| formula | symmetry | case | method | result | measured |
|---|---|---|---|---|---|
| Sc2GaY3N6 | Cm | - | PBEsol | ρ_calc 5.492 g/cc; mean nearest-neighbour (NN) spacing 2.156 angstrom; lattice constant a 13.92 angstrom; b 3.351 angstrom; length of lattice vector c 6.822 angstrom; conventional unit-cell parameter β 104.1 degrees | - |
| IrPtGeSi | Pm | - | PBE | ρ_calc 12.97 g/cc; mean nearest-neighbour (NN) spacing 2.436 angstrom; lattice constant a 5.541 angstrom; b 3.645 angstrom; length of lattice vector c 6.185 angstrom; conventional unit-cell parameter β 90.19 degrees | - |
| CaPbZr2O6 | P4mm | - | PBEsol | ρ_calc 6.137 g/cc; mean nearest-neighbour (NN) spacing 2.113 angstrom; lattice constant a 4.079 angstrom; length of lattice vector c 8.550 angstrom; average nearest-neighbor distance at the 5-coordinate Zr site 2.052 angstrom | - |
| rhombohedral ordered Cd0.5Zn0.5Se | R3m | - | PBEsol | ρ_calc 5.547 g/cc; mean nearest-neighbour (NN) spacing 2.489 angstrom; lattice constant a 4.130 angstrom; length of lattice vector c 20.42 angstrom; average nearest-neighbor distance at the 4-coordinate Se site 2.539 angstrom | - |
| cubic BrF6K2Te | Fm-3m | - | r2SCAN | ρ_calc 2.812 g/cc; mean nearest-neighbour (NN) spacing 2.392 angstrom; lattice constant a 9.811 angstrom; average nearest-neighbor distance at the 12-coordinate K site 3.498 angstrom | - |
| hexagonal cobalt aluminide (CoAl) | P6_3/mmc | alternating spin-up and spin-down (11-20) planes | PBEsol | ρ_calc 5.992 g/cc; mean nearest-neighbour (NN) spacing 2.467 angstrom | CoAl (Pm-3m): density = 6.04 g/cm³ |
| PbZrO3 | P4mm | - | rev-vdW-DF2 | ρ_calc 7.846 g/cc; mean nearest-neighbour (NN) spacing 2.150 angstrom; lattice constant a 4.145 angstrom; length of lattice vector c 4.266 angstrom; Zr-site bond distance averaged over the first neighbor shell 1.988 angstrom | PbZrO3 (Pbam): density = 8.3 g/cm³ |
| monoclinic Au7LiO4 | C2/m | - | PBEsol | ρ_calc 12.18 g/cc; mean nearest-neighbour (NN) spacing 1.973 angstrom; lattice constant a 6.426 angstrom; b 6.624 angstrom; length of lattice vector c 9.292 angstrom; conventional unit-cell parameter β 92.28 degrees | - |
| rhombohedral ordered NiGe0.25Si0.75 | R3 | - | PBEsol | ρ_calc 7.018 g/cc; mean nearest-neighbour (NN) spacing 2.365 angstrom; lattice constant a 6.371 angstrom; length of lattice vector c 7.910 angstrom; average nearest-neighbor distance at the 13-coordinate Ni site 2.592 angstrom | - |
| rhombohedral LiS3Sb | R3c | - | PBEsol | ρ_calc 3.778 g/cc; mean nearest-neighbour (NN) spacing 2.479 angstrom; lattice constant a 6.344 angstrom; length of lattice vector c 17.02 angstrom; average nearest-neighbor distance at the 6-coordinate Li site 2.510 angstrom | - |
| orthorhombic LiN3Ti2 | Cmcm | - | PBEsol | ρ_calc 3.654 g/cc; mean nearest-neighbour (NN) spacing 1.933 angstrom; lattice constant a 10.29 angstrom; b 6.227 angstrom; length of lattice vector c 4.107 angstrom; average nearest-neighbor distance at the 4-coordinate Ti site 1.972 angstrom | - |
| cubic Laves phase CaPd2 | - | - | PBEsol | ρ_calc 7.633 g/cc; mean nearest-neighbour (NN) spacing 2.844 angstrom; lattice constant a 7.607 angstrom; average nearest-neighbor distance at the 16-coordinate Ca site 3.189 angstrom | a = 7.665 Å (powder) |
| CuPt-ordered In0.5Ga0.5Sb | R3m | - | PBE | ρ_calc 5.341 g/cc; mean nearest-neighbour (NN) spacing 2.741 angstrom; lattice constant a 4.545 angstrom; length of lattice vector c 22.32 angstrom; average nearest-neighbor distance at the 4-coordinate Ga site 2.739 angstrom | - |
| rhombohedral silver nitrate (AgNO3) | R-3c | - | PBEsol | ρ_calc 4.439 g/cc; mean nearest-neighbour (NN) spacing 1.496 angstrom; lattice constant a 5.091 angstrom; length of lattice vector c 16.98 angstrom; average nearest-neighbor distance at the 6-coordinate Ag site 2.407 angstrom | a = 5.174, c = 17.018 Å (calcite type (NaNO3 structure), hexagonal cell, 483 K); AgNO3 (Pbca): density = 4.328 g/cm³ |
| tetragonal ordered W0.5Mo0.5O3 | P4/mmm | P4/mmm-type order, 33% pairs of dissimilar atoms | r2SCAN | ρ_calc 5.682 g/cc; mean nearest-neighbour (NN) spacing 1.899 angstrom | - |
| monoclinic CaH6Hf | C2/m | - | LDA | ρ_calc 6.288 g/cc; mean nearest-neighbour (NN) spacing 1.968 angstrom; lattice constant a 6.419 angstrom; b 3.234 angstrom; length of lattice vector c 6.409 angstrom; conventional unit-cell parameter β 116.9 degrees | - |